Calculated properties

DFT (r2SCAN) predicts that Y2Pd3AuSi4 (space group P-4m2) has a volume of 17.3 Å³ per atom.
r²SCAN+U+rVV10 gives NpCoI6 (space group #12) a volume of 39.4 Å³ per atom.
DFT (r2SCAN) gives YNi2Si3 (space group I4/mmm) a volume of 15.0 Å³ per atom.
DFT (r2SCAN) gives Al5CuPtSr (space group #44) a volume of 18.4 Å³ per atom.
r²SCAN+rVV10 gives ZnRb2GeCl6 (space group #148) a volume of 25.8 Å³ per atom.
DFT (r2SCAN) predicts that Ni2Ti5Ge (space group #140) has a volume of 15.1 Å³ per atom.
r²SCAN+rVV10 predicts that C34H32N4O8Zn2 (space group #2) has a volume of 9.2 Å³ per atom.
DFT (r2SCAN) gives MnFeZn2 (space group Cmmm) a volume of 13.1 Å³ per atom.
DFT (r2SCAN) predicts that Pd2RuHf3 (space group #123) has a volume of 17.7 Å³ per atom.
DFT (r2SCAN) gives Co8Y3LaP8 (space group #123) a volume of 14.3 Å³ per atom.
In experiments on Nb2Rb3S11 (P21/c), the volume is 27.43 Å³/atom (diffraction). r²SCAN+rVV10 predicts that Nb2Rb3S11 (space group #14) has a volume of 27.0 Å³ per atom.
r²SCAN+rVV10 predicts that C17H13F3N2O3S (space group #2) has a volume of 10.7 Å³ per atom.
r²SCAN+rVV10 predicts that C15H15FN4O2S2 (space group P-1) has a volume of 10.1 Å³ per atom.
DFT (r2SCAN) predicts that RbK2HoV2O8 (space group P-3m1) has a volume of 16.5 Å³ per atom.
r²SCAN+U gives NpTlBr5 (space group #15) a volume of 39.4 Å³ per atom.
r²SCAN+rVV10 gives C15H15BF4N2 (space group #4) a volume of 8.8 Å³ per atom.
DFT (r2SCAN) predicts that Rh2HfGa (space group P4/mmm) has a volume of 15.3 Å³ per atom.
Experiment gives TlLa (Pm-3m) a volume of 30.49 Å³/atom (diffraction). DFT (r2SCAN) predicts that CsCl-type TlLa (space group #221) has a volume of 31.5 Å³ per atom.
DFT (r2SCAN) gives PdTa2Ti5 (space group #42) a volume of 16.8 Å³ per atom.
DFT (r2SCAN) predicts that Hg3Ca4Sb (space group #139) has a volume of 27.1 Å³ per atom.
When C8H34Co4N4O18P6 (P-1) is measured, the volume is 10.04 Å³/atom (293 K, diffraction). r²SCAN+rVV10 gives C8H34Co4N4O18P6 (space group #2) a volume of 9.5 Å³ per atom.
DFT (r2SCAN) gives Hf5NbC5 (space group C2/m) a volume of 13.3 Å³ per atom.
DFT (r2SCAN) gives Pt9Mn2As (space group #123) a volume of 15.2 Å³ per atom.
DFT (r2SCAN) predicts that Y5Co2Ir (space group I4/mcm) has a volume of 22.9 Å³ per atom.